With LDA, we obtain for Au_Ta (site 1 of 2) in TaSe3 (tantalum triselenide) (P2_1/m, monoclinic) (substitution level 1/12) a mean density of states in a window of roughly ±0.4 eV centred on EF of 0.284 states/eV per atom.
Calculations on Cs_K in K2CdO2 (Pbcn, orthorhombic) (substitution level 1/16) with DSH yield a calculated largest spacing between adjacent energy levels near the Fermi level of 4.370 eV and a calculated gap between the highest occupied and lowest unoccupied levels of 4.370 eV.
With r²SCAN, we obtain for neutral V_Mg in MgPtAl (Pnma, orthorhombic) (24-atom simulation cell, with respect to the elemental phases) an energy of formation of 2.2 eV.
With rev-vdW-DF2, we obtain for neutral Se_W (site 2 of 3) in TaW3S2Se6 (Pm, monoclinic) (24-atom simulation cell) a mean density of states in a window of roughly ±0.4 eV centred on EF of 0.217 states/eV per atom.
With r²SCAN, we obtain for V2Ru2Ga(010) (Cmcm, orthorhombic) (slab thickness = 10.6 Å) a mean density of states in a window of roughly ±0.2 eV centred on EF of 0.948 states/eV per atom.
Calculations on a neutral Mg vacancy in MgScIrPt (P4mm) (32-atom cell) with HSE yield a mean density of states in a window of roughly ±0.4 eV centred on EF of 0.218 states/eV per atom.
Calculations on Lu12AsPS8 (Amm2) with GGA-PBEsol (remark: doubtful: the cell and its end members may not have kept one structure) yield a ΔH_mix relative to Lu6AsS4 (Cmcm) and Lu6PS4 (Cmcm) of 0.269 meV per atom.
With CAM-B3LYP, we obtain for hexagonal chromium disilicide a calculated largest spacing between adjacent energy levels near the Fermi level of 4.169 eV and a calculated gap between the highest occupied and lowest unoccupied levels of 4.169 eV. When it is measured, the band gap is 0.3 eV (approximate value).
With GGA-PBEsol, we obtain for the (100) surface of MoGeSi (P4/nmm) (13.6 Å film) a work function φ of 4.7 eV.
Calculations on HfSn3S8 (Pm, monoclinic) with r2SCAN+D3(BJ) yield a lattice parameter a of 6.356 Å, a b-axis lattice constant of 3.647 Å and a c-axis lattice parameter of 11.92 Å.
With r2SCAN+rVV10, we obtain for Pt_Au in Rb2AuBi (Cmcm, orthorhombic) (substitution level 1/8) a M_tot per cell of 1 μ_B and a maximum local spin moment of 0.273 μ_B.
Calculations on CaCuSb(11-20) (P6_3/mmc, hexagonal) (slab thickness = 6.6 Å) with HSE yield an electron affinity (EA) of 3.4 eV.
Calculations on orthorhombic lanthanum titanium trioxide (Pnma, orthorhombic) with LDA yield a mean density of states in a window of roughly ±0.4 eV centred on EF of 0.474 states/eV per atom.
With HSE, we obtain for BaScAuSe3 (P2_1/m, monoclinic) a calculated largest spacing between adjacent energy levels near the Fermi level of 0.903 eV and a calculated gap between the highest occupied and lowest unoccupied levels of 0.903 eV.
With r2SCAN+SOC, we obtain for Re substituting for Ti in rock-salt TiC (Fm-3m) (1 in 16) a mean density of states in a window of roughly ±0.4 eV centred on EF of 0.251 states/eV per atom.
Calculations on Ca3CoMnO6 (R-3c, rhombohedral) with HSE yield a calculated band gap of 3.2 eV. Experimentally, Ca3CoMnO6 (R-3c) has a band gap of 1.73 eV (film, UV-visible absorption).
With MACE-MPA-0 (machine-learned potential), we obtain for WMoIrAg (Pmm2, orthorhombic) a volume per atom of 16 A^3/atom.
With GGA-PBEsol, we obtain for a 2D form of GaSe (gallium selenide) a calculated largest spacing between adjacent energy levels near the Fermi level of 1.915 eV and a calculated gap between the highest occupied and lowest unoccupied levels of 1.915 eV.
With r2SCAN+rVV10, we obtain for a neutral Co vacancy (next to 8 Co) in Fe3Co5 (R-3m) (32-atom cell) a mean density of states in a window of roughly ±0.4 eV centred on EF of 0.554 states/eV per atom, an electron spin polarization in an energy window around EF of -50.05 %, a M_tot per cell of 69.72 μ_B and a maximum local spin moment of 3.064 μ_B.
Calculations on neutral B_i in MgZr3N (Pmmm, orthorhombic) (30-atom simulation cell, with respect to the elemental phases) with HSE (remark: doubtful: it includes the strain energy of another functional's geometry) yield an energy of formation of -0.6 eV.
Calculations on a (100) slab of IrB (iridium monoboride) (Cmcm, orthorhombic) (slab thickness = 4.0 Å) with LDA yield a calculated band gap of 0.0 eV.
With r²SCAN, we obtain for CoPd2Ni4(11-20) (R3m, rhombohedral) (slab thickness = 6.4 Å) a work function φ of 4.4 eV.
With PET-MAD-S 1.6 (machine-learned potential), we obtain for Mg6CuZn (I4/mmm, tetragonal) a volume per atom of 19 A^3/atom.
Calculations on Ag3AsS3 (silver thioarsenite) (R3c, rhombohedral) with HSE yield a calculated band gap of 1.9 eV. Experimentally, Ag3AsS3 (R3c) has an optical gap of 2.01 eV (with the transitions taken as indirect, at an unstated temperature, from a Tauc plot).
Calculations on FeCo5Pd(11-20) (R3m, rhombohedral) (slab thickness = 3.8 Å) with GGA-PBEsol yield a surface energy per unit area of 2.6 J m-2.
Calculations on neutral V_O in NpOS (P4/nmm, tetragonal) (24-atom simulation cell) with HSE yield a M_tot per cell of 25.99 μ_B and a maximum local spin moment of 2.770 μ_B.
Calculations on Be6NiO8 (Fm-3m, cubic) with PBEsol+U yield a volume per atom of 7 A^3/atom.
Calculations on YGaGe(11-20) (P3m1, trigonal) (slab thickness = 6.2 Å) with GGA-PBEsol yield a mean density of states in a window of roughly ±0.2 eV centred on EF of 0.597 states/eV per atom.
With GGA-PBEsol, we obtain for Re_Mo in D019 MoCo3 (P6_3/mmc, hexagonal) (x_Re = 25%) a mean density of states in a window of roughly ±0.4 eV centred on EF of 0.962 states/eV per atom, an electron spin polarization in an energy window around EF of 0.45 %, a M_tot per cell of 3.069 μ_B and a maximum local spin moment of 0.312 μ_B.
Calculations on Hf3MnN(110) (Cmcm, orthorhombic) (slab thickness = 12.4 Å) with HSE yield a magnetic moment per atom of 0.6 μ_B/atom.
Calculations on neutral V_Zn (site 1 of 2) in Ca5AuZn4 (P4/mmm, tetragonal) (40-atom simulation cell) with HSE yield a mean density of states in a window of roughly ±0.4 eV centred on EF of 0.564 states/eV per atom.
Calculations on Sr7CaMg2Zn6 (Fmm2) with GGA-PBEsol yield a calculated band gap of 0.0 eV.